First-principles data

At the PBEsol level, Ag2CuSn (P21/m) (+1% biaxial strain in the (001) plane) shows a cell volume per atom of 16.8 Å³ per atom. At the PET-MAD-S 1.6 (machine-learned potential) level, Cr2MoO9 (P4/mmm) (at 5 GPa) shows a cell volume per atom of 12.0 Å³ per atom. At the rev-vdW-DF2 level, monoclinic S4WZr (P2/m, monoclinic) (at 1.5 GPa) shows a cell volume per atom of 18.8 Å³ per atom. At the SCAN level, rocksalt NSc (Fm-3m, cubic) (+1.2% uniaxial strain along [110]) shows a cell volume per atom of 11.5 Å³ per atom. As measured, unstrained NSc (Fm-3m) has a volume of 10.94 Å³/atom (diffraction). According to LDA, orthorhombic Al2As2BiIn2Sb (Pmm2, orthorhombic) (-3% uniaxial strain along [010]) has a cell volume per atom of 28.0 Å³ per atom. According to LDA, trigonal AlAs2Ga (P-3m1, trigonal) has a cell volume per atom of 22.1 Å³ per atom. According to PET-MAD-S 1.6 (machine-learned potential), monoclinic IrSi4Ti3 (Pm, monoclinic) has a cell volume per atom of 14.4 Å³ per atom. At the MEAM (force field) level, tetragonal Co4MnNi3 (P-4m2, tetragonal) (-1.5% biaxial strain in the (100) plane) shows a cell volume per atom of 11.0 Å³ per atom. According to WC, orthorhombic Si4TaTi3 (Pmmm, orthorhombic) has a cell volume per atom of 14.6 Å³ per atom. According to GFN1-xTB (tight binding), rhombohedral AsB6N5 (R32, rhombohedral) (at 3 GPa) has a cell volume per atom of 9.0 Å³ per atom. According to PBEsol, monoclinic HfN6Zr5 (C2/m, monoclinic) (-0.75% biaxial strain in the (010) plane) has a cell volume per atom of 11.6 Å³ per atom. At the MACE-MPA-0 (machine-learned potential) level, tetragonal CaO2OsSe (P4/mmm, tetragonal) (at 12 GPa) shows a cell volume per atom of 14.5 Å³ per atom. At the PBE+D3(BJ) level, GaAlSeS (P3m1) (+2.4% biaxial strain in the (0001) plane) shows a cell volume per atom of 23.7 Å³ per atom. According to PET-MAD-S 1.6 (machine-learned potential), LaZn2Si2 (Imm2) has a cell volume per atom of 18.4 Å³ per atom. According to PBE, monoclinic CdMg6Se8Zn (C2/m, monoclinic) has a cell volume per atom of 21.1 Å³ per atom. According to optB88-vdW, trigonal TaTi2 (P3m1, trigonal) has a cell volume per atom of 17.3 Å³ per atom. According to LDA, wurtzite AlAs (P63mc) has a cell volume per atom of 22.4 Å³ per atom. Experimentally, AlAs (F-43m) has a volume of 22.67 Å³/atom (diffraction). According to GFN1-xTB (tight binding), orthorhombic Mo2ReS8Ti (Imm2, orthorhombic) (remark: doubtful: it relaxed to a cell whose proportions differ from the given one's by over 8%) has a cell volume per atom of 17.1 Å³ per atom. According to PBE, orthorhombic AuInPdPt (Pmm2, orthorhombic) has a cell volume per atom of 17.2 Å³ per atom. According to SevenNet-0+D3(BJ) (machine-learned potential), ferruccite (NaBF4) (Cmcm) (+1% biaxial strain in the (100) plane) has a cell volume per atom of 12.1 Å³ per atom. In the lab, unstrained NaBF4 (Cmcm) shows a volume of 12.11 Å³/atom (diffraction). According to GFN1-xTB (tight binding), rhombohedral AsGa7P6 (R3m, rhombohedral) has a cell volume per atom of 22.7 Å³ per atom. According to PW91, rhombohedral BaClPZr (R3m, rhombohedral) has a cell volume per atom of 25.8 Å³ per atom. At the PET-OMat-S (machine-learned potential) level, orthorhombic Al4Ni2W3 (C222, orthorhombic) (at 5 GPa) shows a cell volume per atom of 14.0 Å³ per atom. According to PET-MAD-S 1.6 (machine-learned potential), rhombohedral AlAs5Ga4 (R3m, rhombohedral) has a cell volume per atom of 22.8 Å³ per atom. According to PBE, orthorhombic AlMo (Cmmm, orthorhombic) has a cell volume per atom of 15.3 Å³ per atom. According to PET-OMAD-S (machine-learned potential), orthorhombic Al6Ir2Pt (Pmmm, orthorhombic) (+1% biaxial strain in the (001) plane) has a cell volume per atom of 17.3 Å³ per atom. According to BLYP, tetragonal LaP2Ru2 (I4/mmm, tetragonal) (+2.4% biaxial strain in the (110) plane) has a cell volume per atom of 19.8 Å³ per atom. At the PBE level, VMo3 (Cmmm) shows a cell volume per atom of 15.3 Å³ per atom. At the PBE+D3(BJ) level, Ga2AlNP2 (Imm2) shows a cell volume per atom of 16.9 Å³ per atom. At the LAK level, tetragonal NbRu (at 3 GPa) shows a cell volume per atom of 16.2 Å³ per atom. Experiment gives NbRu (P4/mmm) at ambient pressure a volume of 15.21 Å³/atom (diffraction). According to rSCAN, tetragonal AlTi (P4/nmm, tetragonal) (-1% uniaxial strain along [100]) has a cell volume per atom of 16.2 Å³ per atom. At the SevenNet-0 (machine-learned potential) level, A-type O3Y2 (P-3m1, trigonal) shows a cell volume per atom of 13.9 Å³ per atom. In the lab, O3Y2 (Ia-3) shows a volume of 14.81 Å³/atom (diffraction).